Compound & Space group & Case & Method & Remark & Result & measured \\
\hline
GaAs with 10% GaP, doped with 10^17.9 cm⁻³ Zn, grown at 850 °C with anion share 0.7 & - & - & our DFT code (r2SCAN) & - & log10 of the holes per cm³ 17.83; supersaturation -1.21 eV & - \\
tetragonal LaRh2Si2 & I4/mmm, No. 139 & - & DFT-r2SCAN & - & calculated band gap 0.00 eV & - \\
hexagonal NaW4P5 & P63/mmc, No. 194 & (0001) surface plane, another cut & DFT-PBE & - & surface energy 1.13 J/m² & - \\
monoclinic Ru2GaGe & P21, No. 4 & - & DFT-r2SCAN & - & volume 14.1 Å³ per atom & - \\
surface of HS–Si–Si(NH)–OCH3 dimers at a strain of −0.5% & - & - & VASP (PBE, half hole) & - & O 1s shift -0.16 eV; Si 2p shift of the left atom 0.49 eV & - \\
YCu2TlP2 & P-3m1 & face: (0 0 1) & a learned potential, on slabs that it relaxed and DFT didn't & - & mean surface energy of the equilibrium shape, from slabs that a learned potential relaxed and DFT didn't 0.71 J/m²; share of the equilibrium shape on its main form of face, from slabs that a learned potential relaxed and DFT didn't 47 %; flatness of the equilibrium shape, from slabs that a learned potential relaxed and DFT didn't 2.52; elongation of the equilibrium shape, from slabs that a learned potential relaxed and DFT didn't 1; sphericity of the equilibrium shape, from slabs that a learned potential relaxed and DFT didn't 0.78; share of the equilibrium shape on {001}, from slabs that a learned potential relaxed and DFT didn't 47 % & - \\
B4O5S & P1 & - & r2SCAN+rVV10 & - & calculated least direct gap 5.43 eV & - \\
tetragonal AgZn2GaS4 & I-4, No. 82 & - & DFT-HSE06 & - & calculated band gap 2.49 eV & - \\
CaF2-type uranium dinitride & - & no spin & r2SCAN+rVV10 & - & volume 12.1 Å³ per atom & UN2 (Fm-3m): volume 12.48 Å³/atom (diffraction) \\
cubic LiCuSb & F-43m, No. 216 & (331) surface plane & DFT-r2SCAN & - & surface energy 0.81 J/m² & - \\
tetragonal KNi5TlS2 & P4/mmm, No. 123 & (001) surface plane, no spin & DFT-PBE & - & surface energy 0.30 J/m² & - \\
orthorhombic ordered NbO2Br0.5Cl0.5 & Pmn21, No. 31 & - & r2SCAN+rVV10 & - & volume 18.8 Å³ per atom & - \\
cubic Pt2Ga & Fm-3m, No. 225 & (111) surface plane & DFT-PBE & - & surface energy 1.33 J/m² & - \\
trigonal ZnSnCl6 & P312, No. 149 & (11-22) surface plane & r2SCAN+rVV10 & - & surface energy 0.30 J/m² & - \\
Sr3Ga2O5I2 & I4/mmm & - & r2SCAN+rVV10 & - & volume 18.2 Å³ per atom & - \\
monoclinic Ba2Pd6Sb & C2/m, No. 12 & (100) surface plane & DFT-r2SCAN & perhaps lowered by a distortion & surface energy 0.76 J/m² & - \\
rhombohedral barium cyanamide & R-3m, No. 166 & (01-12) surface plane & r2SCAN+rVV10 & - & ionization potential 4.00 eV & - \\
GaSb with 10^18.85 beryllium dopant atoms per cubic centimetre, synthesized at 550 °C with the anion share set to 0.5 & - & - & HSE (33% exact exchange) defect energies in mass action & an upper limit & log10 of the compensating charge per cm³ 12 & - \\
fourfold vacancy in HfO2 at Δμ(O) = −4 eV & - & - & VASP (HSE06 single points, Freysoldt) & Fermi level 2 eV below the conduction edge & formation energy 2.55 eV & - \\
Zr Σ7(21-30) with Ru & - & - & our DFT code (PBE) & - & work of separation 2.91 J/m²; segregation energy -1.53 eV per solute; segregation energy of the least bound solute -1.53 eV; boundary expansion 0.262 Å & - \\
Sr3SbBO3 & P63/mmc & - & DFT-r2SCAN & - & hole mass in the lightest direction 3.08 mₑ; hole mass in the heaviest direction 4.90 mₑ; density-of-states mass of the holes 6.86 mₑ; holes' distance to the next band at their edge 0.00 eV; holes' least distance to the next band, among the states near their edge 0.00 eV; distance from the holes' edge to the other spin's 0.00 eV & - \\
monoclinic BaGa2SiTe6 & C2/c, No. 15 & - & r2SCAN+rVV10 & - & volume 34.9 Å³ per atom & - \\
trigonal DyNiPt3Al5 & P3m1, No. 156 & - & DFT-r2SCAN & - & volume 17.4 Å³ per atom & - \\
orthorhombic TmAgSe2 & P212121, No. 19 & - & DFT-HSE06 & 4f levels left out & calculated band gap 2.02 eV & - \\
rhombohedral lead(II) arsenate & R-3m, No. 166 & - & DFT-r2SCAN & - & net moment 0.00 μB per atom & - \\
hexagonal GdPdSb & P63mc, No. 186 & (10-10) surface plane & DFT-r2SCAN & - & barrier to splitting adsorbed H2 in r2SCAN 0.18 eV; barrier to splitting gaseous H2 in r2SCAN 0.04 eV; energy of H2's fragments side by side in r2SCAN -0.25 eV; transition-state energy for splitting H2 in r2SCAN 0.04 eV; adsorption energy of whole H2 in r2SCAN -0.14 eV & - \\
LaRhSi & P213 & - & r2SCAN, with faces that a learned potential relaxed and DFT didn't & - & formation energy of a 5 nm particle, from slabs that a learned potential relaxed and DFT didn't -0.789 eV per atom & - \\
tetragonal Rb3Cd2Br2F5 & I4/mmm, No. 139 & - & DFT-r2SCAN & - & calculated band gap 3.67 eV & - \\
RhSbO4 & I41md & - & DFT-HSE06 & - & calculated least direct gap 2.18 eV & - \\
PrAlO3 & R-3c & - & DFT-r2SCAN & 4f moments left out & net moment 0.00 μB per atom & - \\
monoclinic sodium orthothioborate & C2/c, No. 15 & P-on-S substitution & r2SCAN+rVV10, against HSE06's band edges & - & defect's donor level, below the conduction-band bottom 2.76 eV; dopant acceptor level above the valence-band top 1.96 eV; defect's deepest level, from the nearer band edge 1.66 eV & - \\
hexagonal Li2RaBaH6 & P63/mmc, No. 194 & - & DFT-r2SCAN & - & energy of formation -0.58 eV per atom & - \\